Computed values

Calculations on tetragonal Nb5Cr (#123) with hybrid DFT (HSE06) yield an atomic volume of 17 Å³/atom.

With MACE-MPA-0 (machine-learned potential), we obtain for trigonal Au2ZnGa2 (#164) an atomic volume of 19 Å³/atom.

With DFT (r2SCAN), we obtain for rhombohedral Mg2NF (#166) an atomic volume of 11 Å³/atom. As measured, Mg2NF (I41/amd) has a volume of 11.00 Å³/atom (diffraction).

With r²SCAN+SOC, we obtain for Cu5InAl4 (P4/mmm) an atomic volume of 14 Å³/atom.